Calculated properties

We ran HSE on rock-salt CaS and found that its volume is 23 Å³ per atom. Experiment gives it a volume of 23.03 Å³/atom (diffraction).